We ran GGA-PBE on orthorhombic IrPdB (space group Fdd2) and found that its D_calc is 13.61 g/cm3, its crystal binding energy relative to isolated atoms is 6.04 eV atom⁻¹ and its electronic DOS g(EF) is 0.45 per eV per atom.
We ran r2SCAN+U on rhombohedral GaCrV2O6 (space group R3) and found that its calculated direct band gap is 1.11 eV.
When orthorhombic SrCaTc2O6 (space group Pmc21) is calculated with a study of an altermagnet's splitting in HSE06 (with r2SCAN's k-mesh correction) (remark: from a coarse k-mesh), the average altermagnetic spin splitting (HSE06) is 0.017 eV.
We ran DD-r2SCANH with spin-orbit coupling on orthorhombic CsNaCdO2 (space group Pnma) and found that its difference between the lowest direct and fundamental band gaps (E_dir − Eg) in DD-r2SCANH is 0.00 eV.
When orthorhombic CuFe2S3 (space group Imm2) is calculated with r²SCAN, the V/N is 18 Å^3/atom. Experimentally, CuFe2S3 (Pnma) has a volume of 18.68 Å³/atom (diffraction).
We ran PBE0 on tetragonal RbTl4F5 (space group I-4) and found that its formation energy per atom is -1.9 eV atom⁻¹.
When tetragonal Rb4Na2Pd3H6 (space group I4/mmm) is calculated with r²SCAN, the formation energy per atom is -0.3 eV atom⁻¹.
When tetragonal Li2WO4 (space group I-42d) is calculated with HSE, the calculated band gap is 6.6 eV. In experiments on Li2WO4 (R-3), the optical gap is 3.5 eV (indirect allowed Tauc fit, UV-Vis Kubelka-Munk Tauc plot).
We ran r²SCAN on triclinic Rb3Na2Y5O10 (space group P-1) and found that its V/N is 16 Å^3/atom.
When hexagonal Na2YCuSe3 (space group P63/mmc) is calculated with HSE, the formation energy per atom is -1.4 eV atom⁻¹.
We ran r²SCAN on LiHfOs2H6 (space group Fm-3m) and found that its V/N is 9 Å^3/atom.
We ran r2SCAN+rVV10 on cubic Rb2CuRhI6 (space group Fm-3m) and found that its calculated band gap is 0.0 eV.
We ran GGA-PBE on NaCa3Ag2As3 (space group Amm2) and found that its total magnetic moment per atom is 0.0 μB per atom.
We ran r²SCAN on tetragonal Sr2MnTaO6 (space group I4/m) and found that its D_calc is 6.75 g/cm3, its energy relative to the most stable decomposition products is -30 meV atom⁻¹ and its crystal binding energy relative to isolated atoms is 6.23 eV atom⁻¹.
When cubic Rb2PtCl6 (space group Fm-3m) is calculated with r2SCAN+rVV10, the formation energy per atom is -1.6 eV atom⁻¹. Experimentally, it has a formation enthalpy of -1245.6 kJ/mol (298 K).
We ran r²SCAN on trigonal Li2BaSr(PO4)2 (space group P-3) and found that its formation energy per atom is -2.9 eV atom⁻¹.